[LDA] (100) orthorhombic TiMo3CN surface in Imm2, thickness t = 6.4 Å: electron work function = 4.41 eV
[PW91] (100) monoclinic ordered PdGe0.5Si0.5 surface in P21, thickness t = 4.9 Å: electron work function = 4.49 eV
[LDA] hexagonal WSTe in P63mc, two-dimensional (2D) nanosheet, 4L (remark: doubtful): electron work function = 3.42 eV
[LDA] (010) pyrite-type palladium diselenide surface, thickness t = 12.5 Å: electron work function = 5.22 eV [experimental value: PdSe2 (puckered pentagonal layered, Pbca): work function 4.88 eV (film, 20 layers, Kelvin probe force microscopy)]
[rSCAN] HfPtSeSTe2, two-dimensional (2D) nanosheet (remark: doubtful): electron work function = 4.49 eV
[r2SCAN+rVV10] (010) orthorhombic iron tetraboride surface, thickness t = 5.3 Å (remark: doubtful): electron work function = 5.98 eV
[PBEsol] (11-20) trigonal platinum diantimonide surface in P-3m1, thickness t = 5.9 Å: electron work function = 4.85 eV
[PBE] (100) orthorhombic Ca3GaAl2Sb surface in Imm2, thickness t = 6.5 Å: electron work function = 3.53 eV
[PBE+D3(BJ)] rhombohedral MnZnPCl in R3m, two-dimensional (2D) nanosheet, 1L (remark: not the ground state; doubtful): electron work function = 4.57 eV
[rev-vdW-DF2] trigonal ScGe2SbSe5 in P3m1, two-dimensional (2D) nanosheet, 2L (remark: doubtful): electron work function = 6.40 eV
[PBE] (100) tetragonal LaPd2Ge2 surface in I4/mmm, thickness t = 8.7 Å: electron work function = 3.93 eV
[PBEsol] AgCuAl2 in P-6m2, (11-20) surface, 7.1 Å film: electron work function = 4.32 eV
[PBEsol] (100) orthorhombic W5Mo2 surface in Fmmm, thickness t = 4.7 Å: electron work function = 4.27 eV
[LDA] (001) wolframite nickel tungstate surface, thickness t = 7.3 Å: electron work function = 6.16 eV
[PBEsol] (11-20) trigonal CrPtTe2 surface in P-3m1, thickness t = 4.2 Å: electron work function = 4.49 eV
[r2SCAN] TiSnSe4, Sb substituting for Sn in a sheet, 16.7% Sb: electron work function = 5.88 eV